Computed values

- In4As3Bi [P-43m, cubic]: GFN1-xTB (tight binding) mean atomic volume 31.4 Å^3/atom
- Li3PSe4 [I-42m]: TM mean atomic volume 22.3 Å^3/atom
- TaNb [Cmme, orthorhombic]: PBEsol mean atomic volume 17.6 Å^3/atom
- SrPdSb [Cmcm, orthorhombic]: HSE06 mean atomic volume 27.5 Å^3/atom
- TiNb2Si2C5 [P3m1]: PBEsol mean atomic volume 12.2 Å^3/atom
- Mg2CoCu3 [R-3m, rhombohedral]: PET-OMat-S (machine-learned potential) mean atomic volume 14.0 Å^3/atom
- PtNO2F6 [Cmmm, orthorhombic]: r²SCAN+rVV10 mean atomic volume 12.4 Å^3/atom
- inverse perovskite La3InO, at 1 gigapascals: MS-PBEl mean atomic volume 25.7 Å^3/atom
- Cr2Mn [Cmcm, orthorhombic], +0.8% equibiaxial strain in (010): CHGNet 0.3.0 (machine-learned potential) mean atomic volume 11.5 Å^3/atom
- B2 ZnMn: HSE06 mean atomic volume 15.5 Å^3/atom; vs experimental value: volume 14.47 Å³/atom (diffraction)
- AlScIn2N4 [P2/m, monoclinic]: r²SCAN mean atomic volume 11.3 Å^3/atom
- BeAg2TiSe4 [I-4, tetragonal]: HSE06 mean atomic volume 23.4 Å^3/atom